{"compound": "Ga5NSb4", "space_group": "Imm2", "method": "r²SCAN", "density of states within about 0.2 eV of the Fermi level [states/eV per atom]": 0.065}
{"compound": "Cu2ZnSiTe2Se2", "space_group": "Fmm2", "system": "8 GPa", "method": "LDA", "volume [Å³/atom]": 21}
{"compound": "trirutile MgTa2O6", "method": "PBEsol", "volume [Å³/atom]": 11, "experimental value": "volume = 11.38 Å³/atom (diffraction)"}
{"compound": "MoCo5Si4", "space_group": "P4/mmm", "method": "PBEsol", "density of states within about 0.2 eV of the Fermi level [states/eV per atom]": 0.665, "spin polarisation near the Fermi level [%]": 0.53, "shear modulus (Hill average) [GPa]": 75.67, "Young's modulus (Hill average) [GPa]": 206.2, "elastic constant C11 [GPa]": 367.6, "elastic constant C12 [GPa]": 139.5}